Calculated properties

TM gives YCuIn in P-62m a formation enthalpy of -0.47 eV per atom.
LDA predicts that BeK$_{2}$GeTe$_{4}$ in I$\bar{4}$, tetragonal (+2% biaxial strain in the (001) plane) has a volume of 31.3 Å^3/atom.
r2SCAN+rVV10 gives the lead zinc selenide Pb$_{3}$Zn$_{2}$Se$_{5}$ in R3m, rhombohedral (+1% biaxial strain in the (0001) plane) a volume of 27.4 Å^3/atom.
PBEsol gives MoWCdSrO$_{8}$ in I$\bar{4}$, tetragonal (remark: without LO-TO splitting) a maximum zone-center phonon frequency (no LO-TO splitting) of 892 cm-1.
evGW0@r2SCAN gives BiN$_{2}$F$_{5}$ in Immm, orthorhombic (+2.4% shear strain between [010] and [100]) a calculated E$_{g}$ (direct) of 7.044 eV.
LDA predicts that AlGaMgSe$_{2}$Te$_{2}$ in C2, monoclinic has a calculated E$_{g}$ (direct) of 1.579 eV.
PBEsol predicts that Tl$_{2}$Li$_{2}$SSe$_{3}$ in C2, monoclinic has a m$_{e}$* of 0.17 m₀.
HISS gives the rhodium antimonide RhSb in P6$_{3}$/mmc, hexagonal (remark: without LO-TO splitting) a maximum zone-center phonon frequency (no LO-TO splitting) of 260 cm-1.
PBEsol gives GeSbO$_{2}$I in I4mm, tetragonal (remark: without LO-TO splitting) a maximum zone-center phonon frequency (no LO-TO splitting) of 397 cm-1.
LDA gives the niobium silicide Nb$_{2}$Si in I4/mcm, tetragonal a DOS within ~0.2 eV of E$_{F}$ of 0.700 states/eV per atom.
HSE06 predicts that CuInO2 in R-3m (on the lattice of CuTlO2) has a calculated E$_{gap}$ of 1.32 eV.
LDA gives Ga$_{2}$In$_{2}$As$_{3}$Sb in P3m1, trigonal a calculated E$_{gap}$ of 0.00 eV.
PBEsol predicts that K$_{2}$RbFrOCl$_{2}$ in I4mm, tetragonal has a G$_{H}$ of 7.00 GPa, a VRH-averaged elastic modulus E of 18.37 GPa, an elastic stiffness c11 of 38.33 GPa, an elastic stiffness c12 of 8.09 GPa and an elastic stiffness c13 of 6.83 GPa.
M06-2X predicts that GaAlO3 in R3m has a calculated E$_{gap}$ of 7.39 eV. Experimentally, GaAlO3 (alloy, R-3c) has a band gap of 6.45 eV (film, XPS energy-loss onset).
PET-OMat-S+D3(BJ) (machine-learned potential) gives Zn$_{3}$CdS$_{3}$Se in R3m, rhombohedral a K$_{0}$ of 68 GPa.
PET-OMAD-S (machine-learned potential) gives scheelite-type MoSrO$_{4}$ an elastic stiffness c44 of 32.86 GPa, a highest Γ-point phonon frequency of the simulation cell of 871.8 cm-1, a ν (Hill average) of 0.298, a polycrystalline longitudinal sound velocity of 4.854 km s⁻¹, a transverse wave speed c$_{T}$ in a polycrystalline solid of 2.606 km s⁻¹ and a Debye temperature from elastic wave velocities of 356.4 K. Measurements on MoSrO4 (I41/a) find a C44 of 34.9 GPa (tetragonal, single crystal, 298 K), a Poisson's ratio of 0.3, a longitudinal speed of sound of 5.106 km/s (298 K, Hill average from single-crystal elastic constants, ultrasonic pulse), a transverse speed of sound of 2.83 km/s (298 K, Hill average from single-crystal elastic constants, ultrasonic pulse) and a Debye temperature of 252 K (scheelite, from elastic constants).
PET-OMAD-S (machine-learned potential) predicts that Sr3CaSe4 in Pm-3m has a transverse wave speed c$_{T}$ in a polycrystalline solid of 2.528 km s⁻¹ and a Debye temperature from elastic wave velocities of 273.0 K.
TM gives the Zr-Rh-Au compound ZrRh$_{2}$Au in P4/mmm, tetragonal (on the lattice of ZrRh2Cu) a DOS within ~0.2 eV of E$_{F}$ of 0.725 states/eV per atom and a mean Fermi velocity ⟨v$_{F}$⟩ of 3.497 10⁵ m/s.
vdW-DF-C09 gives the Ca-La-Al compound CaLa$_{2}$Al$_{2}$ in Cmmm, orthorhombic a formation enthalpy of -0.23 eV per atom.
SCAN gives Ba2PtSi in R3m (remark: doubtful: it includes the strain energy of another functional's geometry) a formation enthalpy of -0.80 eV per atom.
HSE06 gives the Ti-Cu-Al compound Ti$_{2}$CuAl$_{8}$ in P4/mmm, tetragonal a calculated E$_{gap}$ of 0.00 eV.
rVV10 gives MnGe2SeTe2 in P3m1 (remark: not the ground state) a softest optical mode frequency at q = 0 (negative if unstable) of 49.14 cm-1.
PET-OMAD-S (machine-learned potential) gives AlScZnSe$_{3}$Te in P1, triclinic a K$_{0}$ of 32 GPa.
HISS predicts that the hafnium ruthenium vanadium silicide HfRuVSi$_{2}$ in I$\bar{4}$m2, tetragonal (remark: doubtful) has a G$_{H}$ of 88.37 GPa, a VRH-averaged elastic modulus E of 229.9 GPa, an elastic stiffness c11 of 266.4 GPa, an elastic stiffness c12 of 165.4 GPa, an elastic stiffness c13 of 135.2 GPa and an elastic stiffness c33 of 328.6 GPa.
HSE06+BSE predicts that NbAlSrBaO$_{6}$ in F$\bar{4}$3m, cubic has an exciton binding energy (lowest direct state) of 0.771 eV and a BSE refractive index at 589 nm of 2.232.
SevenNet-l3i5 (machine-learned potential) gives 10H-SiC in P3m1, trigonal (-1% uniaxial strain along [0001]) a strain-induced change in total energy of 1.356 meV atom⁻¹ and a uniaxial stress (tension positive) of -4.163 GPa.
HSE06 predicts that V3MoO6 in R3 (remark: doubtful) has a net spin moment of 0.30 μB per atom.
SG4 gives Ba4Ag in Pm-3m a formation enthalpy of -0.03 eV per atom.
AM05 gives Sc$_{3}$Te$_{2}$Se in P$\bar{3}$m1, trigonal a DOS within ~0.2 eV of E$_{F}$ of 0.746 states/eV per atom.
r²SCAN predicts that Sr2PtSe in R-3m has a calculated E$_{g}$ (direct) of 1.588 eV.
PBEsol predicts that the Ti-Ta-Cu compound TiTaCu in P4/nmm, tetragonal has a K$_{0}$ of 162 GPa.
r²SCAN predicts that ScZr2Zn in I-4m2 has a DOS within ~0.2 eV of E$_{F}$ of 1.117 states/eV per atom, a mean Fermi velocity ⟨v$_{F}$⟩ of 2.563 10⁵ m/s, a Drude plasma energy ħω_p averaged over directions of 3.237 eV, an in-plane Drude plasma frequency of 3.102 eV, a Drude plasma energy ħω_p along the c axis of 3.491 eV and a directionally averaged resistivity–mean free path product of 13.71 10⁻¹⁶ Ω m².